{"formula": "BaV4O9", "sg": "#13", "xc": "r2SCAN+U", "calculated bandgap energy [eV]": 1.14}
{"formula": "InAsTe3", "sg": "#11", "xc": "r2SCANh", "calculated bandgap energy [eV]": 0.34}
{"formula": "Ta6Mo5Mn", "sg": "#71", "xc": "DFT-r2SCAN", "magnetization M [Bohr magnetons per atom]": 0.00}
{"formula": "LaBiOS2", "sg": "#11", "xc": "r2SCAN+rVV10", "cell volume per atom [A^3/atom]": 22.9}
{"formula": "Fe2Co2Al(11-20) slab", "sg": "#166", "xc": "DFT-r2SCAN", "work function Φ [eV]": 4.85}
{"formula": "Ca3Sn2O7", "sg": "Cmcm", "xc": "G0W0 from r2SCAN (with r2SCAN's spin-orbit coupling added)", "calculated lowest direct G₀W₀ quasiparticle gap including SOC [eV]": 4.88, "calculated offset of the smallest direct gap above the band gap in G0W0 with SOC [eV]": 0.00}
{"formula": "NbBO4", "sg": "I41/amd", "xc": "AFQMC on cohesion (with the RPA's size correction)", "atomisation energy per atom calculated with AFQMC [eV atom⁻¹]": 6.81, "correlation share of E_coh [%]": 37}
{"formula": "Ga2BiSb", "sg": "I-42d", "case": "(116) surface", "xc": "r2SCAN+rVV10", "specific surface energy [J/m²]": 0.65}
{"formula": "alpha-Zn2V2O7", "sg": "C2/c", "xc": "DFT-r2SCAN", "E_form [eV atom⁻¹]": -2.24}
{"formula": "Sc4SnS2(130) slab", "sg": "#63", "xc": "DFT-r2SCAN", "work function Φ [eV]": 3.56}
{"formula": "SrCaSi", "sg": "Pnma", "xc": "DFT-HSE06", "calculated minimum direct band gap [eV]": 0.86}
{"formula": "HfPtGa", "sg": "#190", "xc": "DFT-r2SCAN", "rigidity modulus [GPa]": 87.7, "elastic modulus [GPa]": 226}
{"formula": "AlN(10-10) slab", "xc": "DFT-r2SCAN", "VBM depth below vacuum [eV]": 5.79, "measured": "AlN (P63mc): ionisation energy 9.5 eV (air-exposed epitaxial film, unchanged after sputter and anneal, synchrotron ARUPS)"}
{"formula": "SrCaSn(210) slab", "sg": "#62", "xc": "DFT-r2SCAN", "specific surface energy [J/m²]": 0.72}
{"formula": "LiCrVO4", "sg": "Imma", "xc": "the RPA on the spins' coupling (on r2SCAN+U's orbitals)", "FM stabilisation energy in the random-phase approximation (RPA) [meV per magnetic atom]": -16}
{"formula": "ZnCoF6", "sg": "#148", "xc": "DFT-r2SCAN", "magnetization M [Bohr magnetons per atom]": 0.00}
{"formula": "Ca3LaCr2Ti2O12", "sg": "P1", "xc": "r2SCAN+U", "E_form [eV atom⁻¹]": -3.18}
{"formula": "LiAlSe2", "sg": "#122", "xc": "DFT-HSE06", "calculated bandgap energy [eV]": 3.97, "measured": "LiAlSe2 (Pna21): band gap 3.6 eV (powder, optical band gap)"}
{"formula": "TiAsTe", "sg": "#71", "xc": "revTPSS", "magnetization M [Bohr magnetons per atom]": 0.00}
{"formula": "Cs2SiH6", "sg": "Fm-3m", "xc": "DFT-r2SCAN", "rigidity modulus [GPa]": 9, "elastic modulus [GPa]": 22}
{"formula": "Tl4GeS4", "sg": "#9", "xc": "a photovoltaic cell's simulation (drift-diffusion, with HSE06's gap and AMSET on r2SCAN's bands)", "open-circuit voltage (VOC) at a laser wavelength of 405 nm [V]": 1.78}
{"formula": "Na3BeAlSi2O8", "sg": "P21212", "case": "(011) surface", "xc": "DFT-r2SCAN", "VBM depth below vacuum [eV]": 5.73}
{"formula": "BiNb2O6", "sg": "#12", "xc": "DFT-r2SCAN", "mass density [g/cm^3]": 6.37, "E_hull (compound itself excluded from the hull) [meV atom⁻¹]": 115, "cohesive energy Ec [eV atom⁻¹]": 5.98, "D(EF) [per eV per atom]": 0.13}
{"formula": "LaPd2Ga2", "sg": "P4/nmm", "case": "(103) surface", "xc": "DFT-r2SCAN", "specific surface energy [J/m²]": 1.14}
{"formula": "MgIr2", "sg": "P63/mmc", "xc": "revTPSS", "magnetization M [Bohr magnetons per atom]": 0.00}
{"formula": "Mn2As", "sg": "P4/nmm", "xc": "DFT-r2SCAN", "remark": "the magnetic order is undecided", "highest magnetic moment on any atom [μB]": 3.99, "saturation magnetization [T]": 0.00, "absolute DOS spin polarization at EF [%]": 0.00, "min(E_non-FM) − EFM [meV per magnetic atom]": -121, "measured": "ordered moment 3.5 μB (tetragonal, for Mn, 290 K, Mn II site)"}
{"formula": "SrPd3P2(20-1) slab", "sg": "#12", "xc": "DFT-r2SCAN", "specific surface energy [J/m²]": 0.94}
{"formula": "Co13Cu3", "sg": "#38", "xc": "DFT-r2SCAN", "magnetization M [Bohr magnetons per atom]": 1.46}
{"formula": "Sc2Ni3Ge5(010) slab", "sg": "#36", "case": "spin-restricted", "xc": "DFT-r2SCAN", "specific surface energy [J/m²]": 0.90}
{"formula": "Ca2GaSbS5", "sg": "#62", "xc": "r2SCAN+rVV10", "mass density [g/cm^3]": 3.43, "E_hull (compound itself excluded from the hull) [meV atom⁻¹]": 102, "cohesive energy Ec [eV atom⁻¹]": 4.18}
{"formula": "Mn2GeO4", "sg": "Pbam", "xc": "PBEsol+DMFT at 600 K, paramagnetic", "largest unscreened (instantaneous) local moment along one axis within DMFT [μB]": 4.86, "largest screened local moment along one axis from paramagnetic DMFT [μB]": 4.84, "calculated energy gap of the paramagnetic state from dynamical mean-field theory [eV]": 3.08}
{"formula": "YNi4B", "sg": "P6/mmm", "xc": "DFT-r2SCAN", "mass density [g/cm^3]": 7.62, "E_hull (compound itself excluded from the hull) [meV atom⁻¹]": -22, "cohesive energy Ec [eV atom⁻¹]": 5.28, "D(EF) [per eV per atom]": 0.38}